Task: estimate the DFT (PBE) result for FeCoNi2B4 (space group Pmm2, No. 25).
Answer: density of states N(E) averaged over approximately EF ± 0.2 eV 0.450 states/eV per atom, degree of spin polarisation around EF 3.05 % and maximum local spin moment 1.225 μ_B

Task: estimate the r²SCAN+SOC result for Pt7Au (space group Fm-3m).
Answer: density of states N(E) averaged over approximately EF ± 0.2 eV 1.288 states/eV per atom

Q: What does optB86b-vdW give for C54-titanium disilicide (+3% equibiaxial strain in (010))?
A: The density of states N(E) averaged over approximately EF ± 0.2 eV is 0.401 states/eV per atom.

Q: What does RPBE give for In2AlP2Sb (space group I4mm, No. 107)?
A: The density of states N(E) averaged over approximately EF ± 0.2 eV is 0.333 states/eV per atom.

Q: What does DFT (PBEsol) give for LuVO3 (space group Imma, No. 74)?
A: The density of states N(E) averaged over approximately EF ± 0.2 eV is 0.536 states/eV per atom, the degree of spin polarisation around EF is 99.38 % and the maximum local spin moment is 1.729 μ_B.
Measurements on LuVO3 (Pnma) find an ordered moment of 1.2 μB (single crystal, for V, single-crystal neutron diffraction and spherical neutron polarimetry).

Task: estimate the PBE+D3 result for Zn3P2 (zinc phosphide) (space group Pn-3m, No. 224) (remark: doubtful).
Answer: density of states N(E) averaged over approximately EF ± 0.2 eV 0.124 states/eV per atom

Task: estimate the r2SCAN meta-GGA result for Fe2Co2Ni (space group C2/m, No. 12) (at a pressure of 10 GPa).
Answer: density of states N(E) averaged over approximately EF ± 0.2 eV 0.662 states/eV per atom, degree of spin polarisation around EF -61.47 % and maximum local spin moment 2.799 μ_B

Task: estimate the LDA (VWN) result for ZrVMn (space group Imma, No. 74).
Answer: density of states N(E) averaged over approximately EF ± 0.2 eV 0.861 states/eV per atom

Q: What does DFT (PBEsol) give for ordered Cd1.5Hg1.5P2 (space group P-42m, No. 111)?
A: The density of states N(E) averaged over approximately EF ± 0.2 eV is 0.289 states/eV per atom.

Q: What does r2SCAN meta-GGA give for NbP (niobium phosphide) (space group P63/mmc, No. 194) (starting from the NiAs-type structure)?
A: The density of states N(E) averaged over approximately EF ± 0.2 eV is 0.383 states/eV per atom.

Q: What does r2SCAN meta-GGA give for AlPt3 (space group Pm-3m)?
A: The density of states N(E) averaged over approximately EF ± 0.2 eV is 0.652 states/eV per atom and the mean carrier speed at the Fermi energy is 3.988 10⁵ m/s.

Task: estimate the r2SCAN meta-GGA result for Pt2SnSi (space group Pmn21) (+2% biaxial strain in the (001) plane).
Answer: density of states N(E) averaged over approximately EF ± 0.2 eV 0.283 states/eV per atom and average in-plane stress (tensile positive) 3.667 GPa

Q: What does vdW-DF give for SnGe3Te4 (space group Pm) (-2% biaxial strain in the (001) plane) (remark: doubtful)?
A: The density of states N(E) averaged over approximately EF ± 0.2 eV is 0.057 states/eV per atom.

Task: estimate the DFT (PBE) result for CuInAl (space group Fmmm, No. 69).
Answer: density of states N(E) averaged over approximately EF ± 0.2 eV 0.371 states/eV per atom

Q: What does DFT (PBEsol) give for SmCo2Ge2 (space group I4/mmm, No. 139)?
A: The density of states N(E) averaged over approximately EF ± 0.2 eV is 2.039 states/eV per atom, the degree of spin polarisation around EF is 73.45 % and the maximum local spin moment is 5.373 μ_B.

Task: estimate the DFT (PBEsol) result for ordered Nb0.8Ta0.2N (space group P-6m2, No. 187) (uniaxial strain ∥ [0001]: +2%, transverse dimensions constant).
Answer: density of states N(E) averaged over approximately EF ± 0.2 eV 0.083 states/eV per atom, strain energy Es 10.17 meV per atom and uniaxial tensile stress (negative in compression) 15.49 GPa

Task: estimate the DFT-LDA result for InSb (indium antimonide) (space group P-6m2, No. 187).
Answer: density of states N(E) averaged over approximately EF ± 0.2 eV 0.498 states/eV per atom

Task: estimate the DFT (PBEsol) result for MnCoNiPb (space group F-43m, No. 216).
Answer: density of states N(E) averaged over approximately EF ± 0.2 eV 0.862 states/eV per atom, mean carrier speed at the Fermi energy 3.127 10⁵ m/s, degree of spin polarisation around EF -42.65 % and maximum local spin moment 3.478 μ_B

Task: estimate the RPBE result for La2FeAlO6 (space group P4/mmm, No. 123).
Answer: density of states N(E) averaged over approximately EF ± 0.2 eV 0.317 states/eV per atom and degree of spin polarisation around EF -49.71 %

Task: estimate the DFT (PBE) result for TaGe (space group F-43m, No. 216).
Answer: density of states N(E) averaged over approximately EF ± 0.2 eV 0.846 states/eV per atom and mean carrier speed at the Fermi energy 3.674 10⁵ m/s

Q: What does DFT-LDA give for TiMoSe4 (space group P-6m2, No. 187) (uniaxially strained by +2% along [0001]) (remark: doubtful)?
A: The density of states N(E) averaged over approximately EF ± 0.2 eV is 0.222 states/eV per atom.

Q: What does DFT (PBE) give for B1 lanthanum arsenide (uniaxial strain ∥ [110]: +1.5%, transverse dimensions constant) (remark: doubtful)?
A: The density of states N(E) averaged over approximately EF ± 0.2 eV is 0.098 states/eV per atom.

Q: What does DFT (PBE) give for NbVC (space group P3m1) (+1.5% biaxial strain in the (11-20) plane)?
A: The density of states N(E) averaged over approximately EF ± 0.2 eV is 0.551 states/eV per atom.

Q: What does DFT-LDA give for CaNTe3 (space group R-3, No. 148)?
A: The density of states N(E) averaged over approximately EF ± 0.2 eV is 0.256 states/eV per atom.